Computed values

MgZnGe2O6 [C2/c] | r²SCAN | formation enthalpy: -2.08 eV atom⁻¹
ZrTi3Si8 [Pmm2] | GGA-PBE | theoretical band gap: 0.00 eV
delta-niobium(III) nitride | GGA-PBE | DOS near EF (about ±0.2 eV): 0.455 states/eV per atom | mean Fermi speed: 8.640 10⁵ m/s | energy relative to the WC-type phase: 174.7 meV/atom
β-Sn [I41/amd] | GFN1-xTB (tight binding) (remark: without LO-TO splitting) | highest phonon wavenumber at q = 0 (without LO–TO splitting): 210 cm^-1 [observed: highest zone-centre phonon 125.1 cm⁻¹ (beta-Sn, body-centred tetragonal, 300 K, Raman scattering)]